Calculated properties

At the r2SCAN+rVV10 level, MnCuKSe2 in I-4m2, tetragonal shows a V/N of 22.3 Å^3/atom.

According to r2SCAN meta-GGA, ZrCuTlS3 in Cmcm, orthorhombic (spin polarisation off) has a V/N of 21.7 Å^3/atom.

According to r2SCAN meta-GGA, AgRb2F5 in F222, orthorhombic has a V/N of 19.3 Å^3/atom.

According to r2SCAN meta-GGA, Al6Pt2Rh5 in R-3m, rhombohedral has a V/N of 13.6 Å^3/atom.

According to r2SCAN meta-GGA, ScPdSi in P-62m has a V/N of 16.4 Å^3/atom.

At the r2SCAN+U level, CoO in C2221 shows a V/N of 9.7 Å^3/atom. In the lab, CoO (Fm-3m) shows a volume of 9.71 Å³/atom (diffraction).

At the r2SCAN meta-GGA level, TiPaBa2O6 in Fm-3m, cubic shows a V/N of 15.1 Å^3/atom.

At the r2SCAN meta-GGA level, sodium perchlorate (NaClO4) in P-43m, cubic shows a V/N of 13.6 Å^3/atom. In the lab, NaClO4 (Cmcm) shows a volume of 13.58 Å³/atom (diffraction).

At the r2SCAN meta-GGA level, BEL (La2Be2O5) in C2/c, monoclinic shows a V/N of 11.4 Å^3/atom.

According to r2SCAN+rVV10, Pd2SeS4 in Cmcm, orthorhombic has a V/N of 19.6 Å^3/atom.

According to r2SCAN+U, TiNiMgO4 in Imma, orthorhombic has a V/N of 10.6 Å^3/atom.

According to r2SCAN meta-GGA, BaMnCuP2 in P4/nmm has a V/N of 20.3 Å^3/atom.

At the DFT (PBE) level, V2LiB6 in P6/mmm, hexagonal shows a V/N of 7.8 Å^3/atom.

According to r2SCAN meta-GGA, CuBaNa in P-3m1, trigonal has a V/N of 38.7 Å^3/atom.

At the HSE06+D3 level, CdRaSiTe4 in I-4, tetragonal shows a V/N of 34.8 Å^3/atom.

According to DFT (PBE), Ni3Ga7 in Im-3m has a V/N of 15.2 Å^3/atom.

According to r2SCAN+rVV10, NaRu2O4 in P-1 has a V/N of 12.1 Å^3/atom.

At the r2SCAN meta-GGA level, Pt4NiCe in P-6m2, hexagonal shows a V/N of 17.6 Å^3/atom.

At the r2SCAN+rVV10 level, Cs3(OH)3·2H2O in Imm2, orthorhombic shows a V/N of 13.5 Å^3/atom.

At the r2SCAN meta-GGA level, Mo3BaSe3 in P63/m, hexagonal shows a V/N of 22.7 Å^3/atom.

At the r2SCAN+rVV10 level, MnNiS2 in Pmc21, orthorhombic shows a V/N of 18.6 Å^3/atom.

According to r2SCAN meta-GGA, BeB2C2 in P3m1, trigonal has a V/N of 8.1 Å^3/atom.

At the r2SCAN meta-GGA level, Na2Pd2Sn in R-3m shows a V/N of 20.4 Å^3/atom.

At the r2SCAN meta-GGA level, SnLi4 in Imma, orthorhombic shows a V/N of 18.6 Å^3/atom.

At the r2SCAN+D4 level, selenium oxydibromide (SeOBr2) in Pmn21, orthorhombic shows a V/N of 27.5 Å^3/atom.

At the r2SCAN+U level, FeMn2O6 in P1, triclinic shows a V/N of 9.9 Å^3/atom.

According to r2SCAN meta-GGA, Be4CoNb in Cmmm, orthorhombic has a V/N of 10.0 Å^3/atom.

At the r2SCAN+U level, MnNbO3 in P-1 shows a V/N of 11.8 Å^3/atom.

At the DFT (PBE) level, Cm2Mo3Si4 in P21/c, monoclinic shows a V/N of 17.1 Å^3/atom.

At the r2SCAN+U+rVV10 level, inverse trirutile WCr2O6 shows a V/N of 10.3 Å^3/atom. In experiments on it, the volume is 10.28 Å³/atom (diffraction).

According to r2SCAN+rVV10, NbUCsO6 in P21/c, monoclinic has a V/N of 18.4 Å^3/atom. Experimentally, it has a volume of 18.50 Å³/atom (diffraction).

According to DFT (PBE), lithium aluminum hexafluoride (Li3AlF6) in R3, rhombohedral has a V/N of 9.8 Å^3/atom.